Q: What does phonons alone in r²SCAN, at 300 K give for rhombohedral Y₄SiSe₃ (R-3m, no. 166) (spin-orbit: if heavy)?
A: The r2SCAN electron-phonon resistivity at 300 K, SOC-corrected where applicable is 40.60 μΩ·cm and the electron mean free path λ at 300 K (r2SCAN, with any SOC correction) is 6.9 nm.

Task: estimate the r²SCAN, without spin-orbit coupling, over all directions result for trigonal SrLu₂H₄O₂ (P-3m1, no. 164).
Answer: me* 0.89 m_e

Q: What does Meep, on r²SCAN with the gap of HSE06 give for orthorhombic ScHf₂Pt₃SnGeBi (Imm2, no. 44)?
A: The extinction ratio of the wire grid at 365 nm is 46.8 dB and the wire-grid transmission for the passed polarisation at 365 nm is 61 %.

Q: What does r²SCAN give for monoclinic CaMgAl₄C₄ (P2/m, no. 10)?
A: The incompressibility is 136 GPa.

Q: What does r²SCAN give for the (101) surface of tetragonal HfBeGa₂ (P4/mmm, no. 123)?
A: The γ_surf is 1.6 J/m2.

Task: estimate the r²SCAN result for tetragonal SnGe₂Si (I-42d, no. 122).
Answer: volumetric mass density 4.92 g cm⁻³, decomposition energy (negative if stable) 38 meV/atom and cohesive energy per atom 3.88 eV atom⁻¹

Task: estimate the SCAN result for triclinic VO (P-1, no. 2).
Answer: magnetization M 0.0 μ_B/atom

Task: estimate the r²SCAN result for rhombohedral Sc₃Hf₄Ir₄Pt₃Sb₇ (R3m, no. 160).
Answer: incompressibility 148 GPa

Task: estimate the r²SCAN+rVV10 result for Cs2MgTiTe4 (C2/c).
Answer: volumetric mass density 4.26 g cm⁻³, decomposition energy (negative if stable) 50 meV/atom and cohesive energy per atom 3.38 eV atom⁻¹

Q: What does DFT-LDA give for tetragonal BeGa₂GeN₄ (P-42m, no. 111) (compare: mixture)?
A: The volume V calculated within the local density approximation (LDA) is 10.00 Å³ per atom and the formation energy in the local density approximation is -0.817 eV atom⁻¹.

Q: What does r²SCAN give for rhombohedral CoAl(BO₃)₂ (R32, no. 155) (temperature: 300, grain: 20)?
A: The κL along the highest-κ direction at 300 K (r2SCAN, BTE) is 42.60 W/m·K, the mean κ_lat at 300 K with no phonon–isotope scattering (r2SCAN phonon BTE) is 40.36 W/m·K, the four-phonon contribution to the total scattering rate of heat-carrying phonons at 300 K (BTE, r2SCAN) is 1.8 %, the MFP below which phonons contribute 50% of κ_lat at 300 K (r²SCAN, BTE) is 74.0 nm, the κL along a at 300 K (BTE, r2SCAN) is 42.60 W/m·K and the κ_lat,b (300 K, BTE, r2SCAN) is 42.60 W/m·K.

Q: What does r²SCAN give for rhombohedral CuGeSi₃As₃ (R3m, no. 160)?
A: The volumetric mass density is 4.44 g cm⁻³, the decomposition energy (negative if stable) is 92 meV/atom, the cohesive energy per atom is 3.81 eV atom⁻¹ and the N(EF) is 0.02 per eV per atom.

Task: estimate the HSE06+D3 result for hexagonal InGaSeS (P6₃mc, no. 186).
Answer: magnetization M 0.0 μ_B/atom

Task: estimate the GGA-PBEsol result for RhO2 (P42/mnm).
Answer: phonon-limited resistivity along the most conductive direction at 300 K 9.63 μΩ·cm, resistivity anisotropy ρ_max/ρ_min 1.29, ρph(77 K) from Ziman's resistivity formula 0.51 μΩ·cm, phonon-limited (1/ρ)(dρ/dT) at T = 300 K 0.533 % per K, electron mean free time in the Drude model at 300 K 33.7 fs and plasma frequency (PBEsol) 3.74 eV

Q: What does r²SCAN give for tetragonal K₈TaMo₇O₂₄ (P4/mmm, no. 123)?
A: The magnetization M is 0.0 μ_B/atom.

Q: What does r²SCAN give for La3Y5Pd4 (P4/mmm)?
A: The volumetric mass density is 6.83 g cm⁻³, the decomposition energy (negative if stable) is 41 meV/atom, the cohesive energy per atom is 4.64 eV atom⁻¹ and the N(EF) is 0.71 per eV per atom.

Task: estimate the TASK result for SnMo2O8 (P213).
Answer: calculated electronic band gap 4.8 eV

Q: What does r²SCAN give for the (101) surface of orthorhombic MgNiSi (Pnma, no. 62) (no spin)?
A: The γ_surf is 1.2 J/m2.

Q: What does HSE06+D3 give for monoclinic NaO₂ (C2/c, no. 15)?
A: The average volume per atom is 13 Å³ per atom.
Measurements on NaO2 (Pnnm) find a volume of 13.53 Å³/atom (diffraction).

Task: estimate the r²SCAN result for orthorhombic NaAl₄W₃Re₄O₂₇ (Pmc2₁, no. 26).
Answer: volumetric mass density 6.12 g cm⁻³, decomposition energy (negative if stable) 48 meV/atom, cohesive energy per atom 6.05 eV atom⁻¹ and N(EF) 0.08 per eV per atom

Task: estimate the r²SCAN+U result for rhombohedral Cu₈ZnCoTa₆O₂₄ (R3, no. 146).
Answer: average volume per atom 11 Å³ per atom

Task: estimate the a learned potential, harmonic, on a structure that the potential relaxed and DFT didn't result for Na2LiMnF5 (Ima2).
Answer: frequency of the softest zone-centre optic mode with a machine-learning interatomic potential (negative when imaginary) 56 cm⁻¹, MLIP highest zone-center phonon frequency without the non-analytical correction 524 cm⁻¹, lowest vibrational wavenumber among modes that double the unit cell (machine-learned force field, negative when imaginary) 42 cm⁻¹, most negative phonon frequency (MLIP, 0 if no imaginary modes) 0 cm⁻¹, MLIP maximum phonon frequency 568 cm⁻¹ and average vibrational frequency calculated with a machine-learned force field 256 cm⁻¹

Q: What does r²SCAN+rVV10 give for trigonal BaPr₃Cu₄ (P3m1, no. 156) (remark: 4f moments left out; the magnetic order is undecided)?
A: The magnetization M is 0.1 μ_B/atom.

Task: estimate the r²SCAN result for the (21-30) surface of trigonal MgZn₇O₈ (P3m1, no. 156).
Answer: γ_surf 1.2 J/m2